{"formula": "Pd6Si2Ge", "sg": "P3, #143", "case": "neutral Pd vacancy (4-fold site), supercell of 27 atoms", "xc": "DFT (PBE)", "density of states within about 0.4 eV of the Fermi level [states/eV per atom]": 0.232}
{"formula": "fluorite-type Ga2Au", "xc": "revPBE", "density of states within about 0.4 eV of the Fermi level [states/eV per atom]": 0.299}
{"formula": "LiNbO3-type TaLiO3", "case": "neutral O vacancy, relative to the pure elements, supercell of 40 atoms", "xc": "DFT (PBE)", "remark": "doubtful: it includes the strain energy of another functional's geometry", "formation energy [eV]": 6.57}
{"formula": "(110) Ta2O5 surface", "sg": "Cmmm, #65", "case": "film 11.1 angstroms in thickness", "observed": "bulk Ta2O5 (Amm2): band gap 4.0 eV (powder, diffuse reflectance)", "xc": "DFT (r2SCAN)", "theoretical smallest direct gap [eV]": 3.257}
{"formula": "ZnCd3S3Se", "sg": "Amm2", "xc": "MACE-MPA-0 (machine-learned potential)", "formation energy [eV/atom]": -0.67}
{"formula": "WNbSSe3", "sg": "P3m1, #156", "case": "S-site I, 1/4 substitution", "xc": "TPSS", "remark": "doubtful: it includes the strain energy of another functional's geometry", "substitution energy [eV]": 1.42}
{"formula": "PtSnS4", "case": "nanosheet", "xc": "DFT (PBEsol)", "ionization energy [eV]": 6.07}
{"formula": "(100) Al2GaN2As surface", "sg": "I-4m2, #119", "case": "film 5.1 angstroms in thickness", "xc": "DFT (LDA)", "work function [eV]": 4.21}
{"formula": "Sc3GaO6", "sg": "R3, #146", "xc": "optB88-vdW", "formation energy [eV/atom]": -3.54}
{"formula": "(10-10) hexagonal ZnS surface", "case": "film 16.2 angstroms in thickness", "observed": "ZnS (phase not stated): ionisation energy 7.6 eV", "xc": "DFT (PBE)", "ionization energy [eV]": 5.87}
{"formula": "GeSSe", "sg": "P3m1", "case": "sheet, 3 layers", "xc": "DFT (r2SCAN)", "remark": "doubtful", "ionization energy [eV]": 6.33}
{"formula": "NbTaK2O6", "sg": "Fm-3m, #225", "case": "neutral K vacancy, relative to the pure elements, supercell of 30 atoms", "xc": "MACE-MPA-0 (machine-learned potential)", "formation energy [eV]": 3.59}
{"formula": "Sn2GeSi3N8", "sg": "Pm", "xc": "MACE-MPA-0 (machine-learned potential)", "formation energy [eV/atom]": -0.38}
{"formula": "(100) tetragonal ZrO2 surface", "case": "film 10.8 angstroms in thickness", "observed": "ZrO2 (phase not stated): electron affinity 2.4 eV", "xc": "DFT (r2SCAN)", "electron affinity [eV]": 2.06}
{"formula": "α-SnS", "sg": "Pnma", "case": "(110) surface, 3.8 Å film", "observed": "bulk SnS (Pnma): band gap 1.09 eV (300 K, indirect)", "xc": "HSEsol", "theoretical band gap [eV]": 1.55}
{"formula": "Nb2InScO8", "sg": "P2, #3", "case": "neutral O vacancy (next to 1 In, 1 Nb and 1 Sc), supercell of 24 atoms", "xc": "DFT (PBEsol)", "mean outward shift of the defect site's first shell of neighbours [Å]": -0.151, "largest shift of a host atom [Å]": 0.956}
{"formula": "(11-20) ordered Mg0.5Zn0.5Te surface", "sg": "P3m1, #156", "case": "film 11.2 angstroms in thickness", "xc": "DFT (PBE)", "mean distance to the nearest neighbour [Å]": 2.690, "distance between the film's outermost nuclei [Å]": 9.618, "shortest distance between two atoms [Å]": 2.594}
{"formula": "Mo2NbCN2", "sg": "P3m1, #156", "case": "C-site P, 1/4 substitution", "xc": "DFT (r2SCAN)", "substitution energy [eV]": 1.19}
{"formula": "(100) Ga3PAs2 surface", "sg": "I-4m2, #119", "case": "film 7.9 angstroms in thickness", "xc": "DFT (PBEsol)", "electron affinity [eV]": 4.11}
{"formula": "(110) B2 RhFe surface", "sg": "Pm-3m, #221", "case": "film 12.6 angstroms in thickness", "xc": "DFT (PBEsol)", "remark": "doubtful", "density of states within about 0.2 eV of the Fermi level [states/eV per atom]": 0.862}
{"formula": "(11-20) Al2InAs3 surface", "sg": "P3m1, #156", "case": "film 8.2 angstroms in thickness", "xc": "DFT (PBEsol)", "mean distance to the nearest neighbour [Å]": 2.471, "distance between the film's outermost nuclei [Å]": 7.079, "shortest distance between two atoms [Å]": 2.430}
{"formula": "Sn", "case": "(001)-oriented film, roughly 9 angstroms thick", "xc": "DFT (PBEsol)", "work function [eV]": 4.04}
{"formula": "Cd2SeTe", "sg": "P3m1", "case": "(11-20) surface, 4.4 Å film", "xc": "DFT (PBEsol)", "surface energy [J/m2]": 0.23}
{"formula": "MnP-type PdSi", "sg": "Pnma", "case": "(100) surface, 8.3 Å film", "xc": "DFT (PBEsol)", "surface energy [J/m2]": 1.81}
{"formula": "AgKCsSbCl6", "sg": "F-43m, #216", "xc": "PW91", "remark": "doubtful: it includes the strain energy of another functional's geometry", "energy of mixing from Cs2AgSbCl6 and K2AgSbCl6 in the Fm-3m structure [meV/atom]": 0.771}
{"formula": "Al2W3Ta3", "sg": "R32, #155", "xc": "DFT (PBEsol)", "formation energy [eV/atom]": -0.11}
{"formula": "MoWS2Te2", "sg": "P3m1, #156", "case": "W-site Ta, 1/4 substitution", "xc": "r2SCAN+rVV10", "remark": "doubtful: it includes the strain energy of another functional's geometry", "substitution energy [eV]": -1.16}
{"formula": "VTaO5", "sg": "P2/m, #10", "xc": "r2SCAN+D3(BJ)", "remark": "doubtful: it relaxed to a cell whose proportions differ from the given one's by over 8%", "formation energy [eV/atom]": -2.64}
{"formula": "tetragonal LaOBiS2", "case": "nanosheet, 1 monolayer", "xc": "PBE+D3(BJ)", "electron affinity [eV]": 4.25}
{"formula": "sinoite (Si2N2O)", "case": "Si-site Al, 1/12 substitution", "xc": "DFT (PBE)", "remark": "doubtful: the moment doesn't fit the electron count, so bands are partly filled on this k-mesh", "net spin moment of the cell [μB]": 0.813, "largest spin moment on one atom [μB]": 0.100}
{"formula": "Hg2ZnSeTe2", "sg": "I-4m2", "case": "(100) surface, 4.5 Å film", "xc": "DFT (LDA)", "remark": "doubtful: it includes the strain energy of another functional's geometry", "surface energy [J/m2]": 0.32}
{"formula": "ordered In0.5Al1.5O3", "sg": "Cm, #8", "case": "neutral Al vacancy (site 1 of 3), supercell of 30 atoms", "xc": "DFT (r2SCAN)", "net spin moment of the cell [μB]": 3, "largest spin moment on one atom [μB]": 0.614}